{"formula": "In4Sb3P", "sg": "Pmm2", "xc": "r²SCAN+rVV10", "average volume per atom [Å³ per atom]": 32}
{"formula": "Gd3O(CO3)3(OH)", "sg": "R32", "xc": "an estimate of Ce³⁺'s light (PBEsol ΔSCF and a learned potential's force constants)", "remark": "in a strongly distorted host", "Ce(III) luminescence Stokes shift (est.) [eV]": 0.31, "predicted full width at half maximum of each of the two Ce³⁺ emission sub-bands at 300 K [meV]": 235}